Calculated properties

According to PBE+U, NbIr2VO8 (space group Pm) has a calculated electronic band gap of 0.00 eV.
According to PW91, Zn2Hg2Cd3Te7 (space group R3m) (+2.25% biaxial strain in the (0001) plane, other dimensions held) has a calculated electronic band gap of 0.21 eV.
According to WC, Al2GaInN4 (space group Pm) (+2% biaxial strain in the (001) plane) has a calculated electronic band gap of 1.54 eV.
In experiments on Sn (α, Fd-3m) at ambient pressure, the band gap is 0.0 eV (0 K). According to BLYP, hcp tin (at 1.5 GPa) has a calculated electronic band gap of 0.00 eV.
In experiments on unstrained BN (P-6m2), the optical gap is 6.04 eV (deep-UV cryogenic micro-photoluminescence of the exciton). At the HSE06@PBE level, boron nitride (space group P-6m2) (+0.5% uniaxial strain along [11-20]) shows a calculated electronic band gap of 5.66 eV.
At the HSE06 level, LaYSiGeO7 (space group P1) shows a calculated electronic band gap of 6.13 eV.
At the r2SCAN+rVV10 level, Nb2CaBaO6 (space group P4/mmm) (-4.5% biaxial strain in the (001) plane, other dimensions held) shows a calculated electronic band gap of 0.00 eV.
At the PW91 level, Bi6Te5Se (space group P3m1) (remark: doubtful: the gap is so narrow that the bands may be crossed or inverted) shows a calculated electronic band gap of 0.07 eV.
According to r²SCAN, Si5C (space group I-4m2) (+1% uniaxial strain along [001]) has a calculated electronic band gap of 0.00 eV.
At the r²SCAN level, FeVC (space group P3m1) (at 8 GPa) shows a calculated electronic band gap of 0.00 eV.
At the PBE level, Al5Co2Ru3 (space group P2/m) (+1.5% uniaxial strain along [100], other dimensions held) shows a calculated electronic band gap of 0.00 eV.
At the PBEsol level, Nb7ZrN8 (space group Cmmm) shows a calculated electronic band gap of 0.00 eV.
According to PBEsol, Ni3C (space group Pnma) (+3.6% uniaxial strain along [001]) has a calculated electronic band gap of 0.00 eV.
According to rev-vdW-DF2, TaAuLiBr6 (space group R3) (on the lattice of LiAuTaCl6) has a calculated electronic band gap of 0.00 eV.
According to LDA, CuPt (space group P4mm) (-4.5% uniaxial strain along [100], other dimensions held) has a calculated electronic band gap of 0.00 eV.
At the PBEsol level, hexagonal potassium bismuthide (space group P6_3/mmc) (remark: doubtful: the gap is so narrow that the bands may be crossed or inverted) shows a calculated electronic band gap of 0.08 eV.
At the GW (G0W0@PBE) level, titanium orthosilicate (space group Cmmm) (+1.6% uniaxial strain along [100]) shows a calculated electronic band gap of 2.71 eV.
According to HSE06@PBE, Cd4S2SeTe (space group Pm) (at 0.5 GPa) has a calculated electronic band gap of 1.08 eV.
At the r²SCAN level, sodium yttrium bromide (space group Fm-3m) (at 2 GPa) shows a calculated electronic band gap of 3.84 eV.
According to TPSS, CuPt-ordered Ga0.5Al0.5As (+3.6% uniaxial strain along [0001], other dimensions held) has a calculated electronic band gap of 0.75 eV.
At the PBE0@PBE level, Ge3SiO8 (space group P2/m) shows a calculated electronic band gap of 5.00 eV.
Experiment gives BaTiO3 (tetragonal, P4mm) a band gap of 3.2 eV. At the HSEsol level, BaTiO3 (space group Amm2) shows a calculated electronic band gap of 3.68 eV.
At the HSE03 level, Cd3Mg4O7 (space group Imm2) (+1% uniaxial strain along [010]) shows a calculated electronic band gap of 2.41 eV.
In the lab, unstrained ZnS (2H, P63mc) shows a band gap of 3.91 eV (2 K, gap at Gamma). At the HSE06@PBE level, hexagonal zinc sulfide (+2% biaxial strain in the (0001) plane) shows a calculated electronic band gap of 3.06 eV.